{"compound": "ScZrGe", "space_group": "P4/nmm", "method": "DFT (LDA)", "heat of formation [eV/atom]": -0.7}
{"compound": "ScTaIr2 intermetallic", "space_group": "Cmmm", "method": "optB88-vdW", "heat of formation [eV/atom]": -0.8}
{"compound": "cobalt nickel boride CoNiB2", "space_group": "Amm2", "method": "WC", "remark": "doubtful: it includes the strain energy of another functional's geometry", "heat of formation [eV/atom]": -0.3}
{"compound": "InGaB2N4", "space_group": "I-42m", "method": "PET-OMAD-S (machine-learned potential)", "heat of formation [eV/atom]": -0.3}
{"compound": "Al2Se2S", "space_group": "Cm", "method": "r²SCAN+D3(BJ)", "heat of formation [eV/atom]": -1.1}
{"compound": "manganese palladium copper germanide MnPdCuGe2", "space_group": "I-4m2", "method": "N12", "heat of formation [eV/atom]": 0.0}
{"compound": "Ti4Ru", "space_group": "I4/m", "method": "DFT-PBEsol", "heat of formation [eV/atom]": -0.3}
{"compound": "B4P3Sb", "space_group": "P3m1", "method": "hybrid DFT (HSE06)", "heat of formation [eV/atom]": -0.1}
{"compound": "SnCu", "space_group": "P6/mmm", "method": "DFT (r2SCAN)", "heat of formation [eV/atom]": 0.1}
{"compound": "Cd3Pd3Zn2 intermetallic", "space_group": "Immm", "method": "hybrid DFT (HSE06)", "heat of formation [eV/atom]": -0.5}
{"compound": "magnesium carbide MgC2", "space_group": "P4_2/mnm", "method": "PET-OMAD-S (machine-learned potential)", "remark": "doubtful: it includes the strain energy of another functional's geometry", "heat of formation [eV/atom]": 0.5, "expt.": "formation enthalpy = 87.85 kJ/mol (quoted from the NIST-JANAF tables)"}
{"compound": "Cu4Zn2Si2SeS7", "space_group": "Pm", "method": "optB88-vdW", "remark": "doubtful: it includes the strain energy of another functional's geometry", "heat of formation [eV/atom]": -0.6}